According to PET-MAD-S 1.6 (machine-learned potential), B2 RhAl (Pm-3m) has an E_form of -1.17 eV per atom. Experiment gives it a formation enthalpy of -212.7 kJ/mol (powder, direct synthesis calorimetry). According to DFT-PBEsol, actinium (#225) has an incompressibility of 26 GPa. At the DFT-r2SCAN level, RbK5F6 (C2/m) shows an average volume per atom of 19.4 Å³/atom. According to DFT-PBE, ordered Sc₀.₅In₀.₅N (#160) has a hole effective mass (harmonic mean over directions) of 0.934 m_0. At the DFT (LDA) level, the (110) face of rock salt zirconium nitride (film 9.7 angstroms in thickness) (remark: doubtful: it includes the strain energy of another functional's geometry) shows an E_surf of 3.14 J m⁻². At the DFT (LDA) level, the (010) surface of PtCuSn2 (Pnnm) (14.1 Å film) shows an electronic density of states near the Fermi level (within about 0.2 eV) of 0.503 states/eV per atom. According to DFT-PBE, the (010) face of CoFeAs₂ (#31) (film 5.2 angstroms in thickness) (remark: doubtful: it includes the strain energy of another functional's geometry) has an E_surf of 1.44 J m⁻². At the optB86b-vdW level, a (001)-oriented film of tantalum (≈10 Å thick, Ta → Au substitution at the outermost Ta sites) shows an electronic density of states near the Fermi level (within about 0.2 eV) of 0.935 states/eV per atom. At the HSE06@PBE level, a 2D sheet of β-gallium selenide (#194) (2L) shows a valence band maximum below the vacuum level of 5.89 eV. Experiment gives GaSe (phase not stated) an ionisation energy of 5.4 eV. At the PW91 level, WGeSi (Amm2) shows an electronic density of states near the Fermi level (within about 0.4 eV) of 0.199 states/eV per atom. According to PET-MAD-S 1.6 (machine-learned potential), Sn₂La₃Ca (#164) has a shear modulus (VRH average) of 20.05 GPa, a Young's modulus (Voigt–Reuss–Hill average) of 52.43 GPa, an ω_max(Γ) of the simulation cell of 173.7 1/cm, a ν_VRH of 0.307, a polycrystalline longitudinal sound velocity of 3.437 km s⁻¹ and a vt (polycrystal) of 1.813 km s⁻¹. At the DFT-PBEsol level, the (001) face of palladium diantimonide (#205) (film 9.8 angstroms in thickness) shows an electronic density of states near the Fermi level (within about 0.2 eV) of 0.420 states/eV per atom. According to DFT-PBE, a V(O)⁰ center (site 1 of 4) in ordered Sn₀.₇₅Ge₀.₂₅O₂ (#10) (24-atom simulation cell) has an average outward breathing displacement of the defect's nearest neighbours of -0.016 Å and a largest host-atom relaxation distance of 0.109 Å. At the DFT-PBEsol level, the (11-20) face of germanium monosulfide (#160) (film 7.5 angstroms in thickness) shows a valence band maximum below the vacuum level of 4.88 eV. In the lab, GeS (orthorhombic layered, Pnma) shows an ionisation energy of 5.74 eV (XPS). At the DFT-PBE level, the (100) face of lutetium nickel borocarbide (#139) (film 6.9 angstroms in thickness) shows an electronic density of states near the Fermi level (within about 0.2 eV) of 0.528 states/eV per atom. At the DFT-PBEsol level, the (010) surface of PtNiGeSi (Pmc21) (18.0 Å film) shows an electronic density of states near the Fermi level (within about 0.2 eV) of 0.408 states/eV per atom. At the DFT (LDA) level, the (110) surface of zinc-blende AlAs (F-43m) (18.2 Å film) shows an electron affinity χ of 4.59 eV. When AlAs (zincblende, F-43m) is measured, the electron affinity is 3.5 eV (298 K). According to AM05, a Fe(Ir) center in Co₃IrSi₄ (#146) (site fraction 1/4) has a calculated highest occupied to lowest unoccupied eigenvalue gap of 0.000 eV. According to DFT-PBE, Cu₆As₂P₃Br₃ (#146) has a cell parameter a of 11.74 Å and a lattice constant c of 7.697 Å. According to DFT-PBEsol, ordered PdSi₀.₂₅Ge₀.₇₅ (#6) has a mass density of 8.986 g/cm3, a nearest-neighbor distance averaged over all atoms of 2.470 Å, a cell parameter a of 5.687 Å, a b-axis length of 3.528 Å, a lattice constant c of 6.186 Å and a conventional unit-cell parameter β of 90.03 deg. At the SevenNet-0 (machine-learned potential) level, Cd₈SeS₃Te₄ (#156) shows an average volume per atom of 31.6 Å³/atom. At the AM05 level, Hf3ZrC3N (R3m) shows an electronic density of states near the Fermi level (within about 0.4 eV) of 0.163 states/eV per atom. At the revPBE+D3(BJ) level, an Al(Hg) center (site 3 of 3) in ordered Hg₀.₅Zn₀.₅S (#156) (site fraction 1/9) (remark: doubtful: it includes the strain energy of another functional's geometry) shows a substitutional energy of -1.67 eV. At the DFT-PBEsol level, the (010) face of Ta₃CN₂ (#40) (film 9.0 angstroms in thickness) shows an E_surf of 3.83 J m⁻².